Computed values

When a slab cut parallel to the (110) plane of RuTi (about 9 Å thick, with Rh for the outermost Ru) is calculated with DFT (LDA), the average nearest-neighbour interatomic distance is 2.567 Å, the thickness excluding van der Waals radii is 6.545 Å and the first-neighbor distance from a substitutional site to the film's host atoms is 2.513 Å. We ran DFT-PBEsol on monoclinic Cd3ZnSeSTe2 (Cm) and found that its mean atomic volume is 28.5 Å³ per atom. We ran DFT-PBE on hcp Ag(0001) surface (P6$_{3}$/mmc) (9.5 Å film) and found that its density of states within about 0.2 eV of the Fermi energy is 0.304 states/eV per atom. When the (101) surface of Bi2O2Se (I4/mmm) (11.1 Å film) is calculated with DFT-PBEsol, the calculated smallest valence-to-conduction band gap at the same k-point is 1.416 eV. We ran B3LYP on NbO$_{4}$Sc (Cmmm) and found that its calculated bandgap is 3.87 eV. In the lab, NbO4Sc (monoclinic wolframite-type, P2/c) shows a band gap of 4.8 eV (powder, UV-vis diffuse reflectance). When substitutional zirconium on the yttrium site (Zr$_{\mathrm{Y}}$) in LiSe$_{2}$Y (R$\bar{3}$m) (25% Zr) is calculated with DFT-PBEsol (remark: doubtful), the M$_{tot}$ per cell is 0.187 μ_B and the largest atomic spin magnetic moment is 0.065 μ_B. We ran r2SCAN+SOC on O$_{4}$RuTi(100) surface (P$\bar{4}$2$_{1}$m) (9.3 Å film) and found that its density of states within about 0.2 eV of the Fermi energy is 0.610 states/eV per atom. We ran DFT-PBEsol on GeSn (P6$_{3}$mc) and found that its density of states within about 0.2 eV of the Fermi energy is 0.038 states/eV per atom. We ran DFT-PBE on Be$_{4}$O$_{7}$Te (F$\bar{4}$3m) and found that its calculated widest gap in the density of states around E$_{F}$ is 2.425 eV and its calculated E$_{gap}$ (HOMO-LUMO) is 1.160 eV. When Pb$_{3}$SSe$_{2}$ (Immm) is calculated with DFT-PBEsol, the a is 4.262 Å, the b-axis lattice constant is 6.039 Å, the unit-cell parameter c is 12.80 Å, the mass per unit volume is 8.186 g/cm3, the average nearest-neighbour interatomic distance is 2.989 Å and the shortest nearest-neighbor distance is 2.957 Å. When GeSi$_{3}$(11$\bar{2}$0) surface (R3m) (3.9 Å film, hydrogen-capped) is calculated with HSE06@PBE, the calculated bandgap is 2.85 eV. When a neutral aluminum antisite on the gallium site (Al$_{\mathrm{Ga}}$) (4-fold site) in AlGa$_{2}$InO$_{6}$ (Cm) (30-atom cell, from the pure elements) is calculated with MACE-MPA-0 (machine-learned potential), the E$_{f}$ is -2.50 eV. We ran vdW-DF-cx on a 2D sheet of MoTe$_{4}$W (Pm) (1 layer) and found that its workfunction is 4.48 eV. When TiSi3C4 (P3m1) is calculated with DFT-PBEsol, the ΔE$_{f}$ is -0.17 eV/atom. We ran DFT-PBE on Ge$_{3}$Sn (P$\bar{4}$m2) and found that its mean atomic volume is 26.9 Å³ per atom. We ran DFT-r2SCAN on As$_{2}$In$_{4}$NP (Cm) (remark: doubtful: it includes the strain energy of another functional's geometry) and found that its ΔE$_{f}$ is -0.20 eV/atom. When rock-salt SSn is calculated with DFT-r2SCAN, the mean atomic volume is 24.4 Å³ per atom. When SSn (Fm-3m) is measured, the volume is 24.39 Å³/atom (diffraction). When a slab cut parallel to the (10$\bar{1}$0) plane of CMo (about 8 Å thick, with P for the outermost C) is calculated with DFT-PBE, the calculated bandgap is 0.00 eV. We ran AM05 on CGeSiSn(11$\bar{2}$0) surface (P3m1) (3.7 Å film) and found that its ionization energy is 4.66 eV. We ran PBE+D3(BJ) on β-N$_{4}$Si$_{3}$(0001) surface (P6$_{3}$/m) (4.4 Å film) and found that its ionization energy is 5.66 eV. We ran DFT (LDA) on C$_{3}$NbTa$_{2}$(10$\bar{1}$0) surface (P$\bar{3}$m1) (5.4 Å film) and found that its density of states within about 0.2 eV of the Fermi energy is 0.361 states/eV per atom. When In$_{8}$SSe$_{5}$Te$_{2}$ (Pm) is calculated with PBEsol+D3(BJ) (remark: doubtful: the gap is so narrow that the bands may be inverted), the electron effective mass is 0.05 m0. When AlBNP(11$\bar{2}$0) surface (P3m1) (7.9 Å film) is calculated with HSE06@PBE, the calculated bandgap is 2.50 eV. We ran PBE+D3(BJ) on Ga$_{2}$SSe (P3m1) and found that its mean atomic volume is 23.1 Å³ per atom.